Computed values

Rh5Cu2 (space group Immm) (+1.2% uniaxial strain parallel to [001]) was studied in PBEsol (remark: doubtful: the average over energy may be far from the value at the Fermi level itself, and can even change the other way), where its D(E) averaged from about 0.2 eV below to about 0.2 eV above EF equals 1.293 states/eV per atom.
Sc6MnZnN2 (space group R32) was studied in HSE06, where its computed Eg equals 0.00 eV.
Within GW (G₀W₀@PBE), C14H8Se2 (space group P21/c) (at 3 GPa) is found to have a computed direct gap Eg,dir of 3.781 eV.
MoCoPd2 (space group P4/mmm) was studied in r2SCAN (remark: doubtful), where its average volume per atom equals 14.0 Å³ per atom.
Within PBEsol, Pd6NiBi (space group P4/mmm) is found to have a polycrystalline shear wave velocity of 1.833 km s⁻¹ and a Debye temperature from elastic constants of 248.9 K.
Mg4SSe2Te (space group C222) (C222 order) was studied in DD-r²SCANH, where its computed Eg equals 3.96 eV.
tetragonal strontium tin oxide (+3% (001) biaxial strain, out-of-plane dimension fixed) was studied in rigid-ion Morse (force field), where its E(ε) − E(0) equals 23.03 meV/atom and its average of the two in-plane principal stresses (tension taken as positive) equals 8.540 GPa.
monoclinic FeNbO4 (space group P2/c) (-1% biaxial strain in the (001) plane) was studied in r2SCAN, where its computed Eg equals 1.26 eV. As measured, unstrained FeNbO4 (monoclinic, P2/c) has an optical gap of 2.04 eV (powder, diffuse reflectance).
Within PET-OMAD-S+D3(BJ) (machine-learned potential), CF4 (space group C2/c) (at 2 GPa) is found to have an average volume per atom of 11.3 Å³ per atom. In experiments on CF4 (C2/c) at ambient pressure, the volume is 13.32 Å³/atom (diffraction).
CuCrSnSe4 (space group Imma) was studied in PBEsol, where its D(E) averaged from about 0.4 eV below to about 0.4 eV above EF equals 0.305 states/eV per atom, its spin polarization ratio near the Fermi energy equals 20.16 % and its largest on-site spin moment equals 2.662 μB.
Y2ZrO2 (space group I4/mmm) was studied in HSE06, where its formation energy per atom equals -2.05 eV/atom.
V8CrMo3 (space group C2/m) was studied in r2SCAN, where its shortest bond length from V to its first coordination sphere equals 2.516 angstrom and its maximum distance from V to its first-shell neighbors equals 3.066 angstrom.
LiAgCrO4 (space group I-4) was studied in HSE06, where its lattice parameter a equals 5.087 angstrom, its unit-cell edge length c equals 8.118 angstrom, its D_calc equals 3.648 g/cm³ and its avg. NN distance rNN equals 1.785 angstrom.
AlAsSSe3 (space group P1) (-0.8% uniaxial strain parallel to [010]) was studied in PET-MAD-S 1.6 (machine-learned potential), where its average volume per atom equals 26.8 Å³ per atom.
SrPbF6 (strontium hexafluoroplumbate(IV)) (space group R-3) was studied in PET-MAD-S 1.6 (machine-learned potential), where its average volume per atom equals 22.3 Å³ per atom. When SrPbF6 (P42/mmc) is measured, the volume is 15.20 Å³/atom (diffraction).
Sc4C2SbAs (space group P-6m2) (-0.5% (11-20) biaxial strain) was studied in r2SCAN, where its computed Eg equals 0.00 eV.
ZnGa2GeO6 (space group R3) (at the lattice parameters of ZnIn2GeO6) was studied in SevenNet-l3i5+D3(BJ) (machine-learned potential), where its arithmetic mean of the Voigt and Reuss shear moduli equals 37.84 GPa, its Young's modulus E in the Hill approximation equals 81.07 GPa, its elastic stiffness constant C11 equals 171.8 GPa, its elastic stiffness constant C12 equals 65.77 GPa, its elastic stiffness constant C13 equals -35.08 GPa and its elastic stiffness constant C33 equals 51.11 GPa.
Pt2In3 (space group P-3m1) (-3% uniaxial strain parallel to [11-20]) was studied in PBEsol (remark: doubtful), where its E(ε) − E(0) equals 5.271 meV/atom.
ordered Hg0.6Mg0.4Te (space group R-3m) was studied in WC, where its computed Eg equals 0.00 eV.
Within WC, cubic potassium metatantalate (relaxed from Pm-3m) is found to have an average volume per atom of 12.7 Å³ per atom. In experiments on KTaO3 (Pm-3m), the volume is 12.69 Å³/atom (298 K, diffraction).
TiCo2NiSi4 (space group Pm) was studied in PBEsol, where its lattice parameter a equals 5.604 angstrom, its b equals 2.858 angstrom, its unit-cell edge length c equals 6.158 angstrom, its D_calc equals 5.674 g/cm³, its avg. NN distance rNN equals 2.323 angstrom and its β angle of the conventional unit cell equals 91.80 °.
K2Li2HfS4 (space group C2/m) (shear strain of +1.12% between the [010] and [001] directions) was studied in r2SCAN, where its E(ε) − E(0) equals 0.134 meV/atom and its σ_shear equals 0.179 GPa.
GeC (germanium carbide) (space group R3m) (at the lattice parameters of SiC) was studied in PBEsol (remark: without LO-TO splitting), where its highest phonon wavenumber at q = 0 (without LO–TO splitting) equals 906 cm^-1.
Within PBEsol, Sc5RuPd4 (space group P4/mmm) is found to have a D(E) averaged from about 0.2 eV below to about 0.2 eV above EF of 0.521 states/eV per atom, an arithmetic mean of the Voigt and Reuss shear moduli of 50.23 GPa, a Young's modulus E in the Hill approximation of 133.6 GPa, an elastic stiffness constant C11 of 200.6 GPa, an elastic stiffness constant C12 of 94.07 GPa and an elastic stiffness constant C13 of 99.55 GPa.
Within OFR2, CrIr3 (space group Pm-3m) (+1.5% [111] uniaxial strain, lateral dimensions fixed) is found to have a computed Eg of 0.00 eV.
Within TM, UIrGa5 (space group P4/mmm) is found to have a D(E) averaged from about 0.2 eV below to about 0.2 eV above EF of 0.500 states/eV per atom.
Cu2CrSe4 (space group I-42m) (-1% uniaxial strain parallel to [001]) was studied in r²SCAN+rVV10, where its lattice parameter a equals 5.393 angstrom, its unit-cell edge length c equals 10.44 angstrom, its D_calc equals 5.415 g/cm³, its avg. NN distance rNN equals 2.292 angstrom, its shortest bond length from Cu to its first coordination sphere equals 2.363 angstrom and its maximum distance from Cu to its first-shell neighbors equals 2.363 angstrom.
rhombohedral dibismuth triselenide (space group R-3m) was studied in HSE06+D3, where its computed direct gap Eg,dir equals 0.918 eV. When Bi2Se3 (R-3m) is measured, the band gap is 0.27 eV (tetradymite, 298 K).
CuTaVO6 (space group P-1) (P-1 order with 67% unlike pairs) was studied in TASK (remark: not the ground state), where its magnetic moment per atom equals 0.11 Bohr magnetons per atom.
Within r2SCAN, CdPbAs2 (space group I-42d) is found to have an average volume per atom of 30.0 Å³ per atom.
Within PBEsol, K2LiAlH6 (space group Fm-3m) is found to have a formation energy per atom of -0.31 eV/atom.
Pr2O2S (praseodymium oxysulphide) (space group P-3m1) was studied in SevenNet-l3i5 (machine-learned potential), where its average volume per atom equals 19.3 Å³ per atom.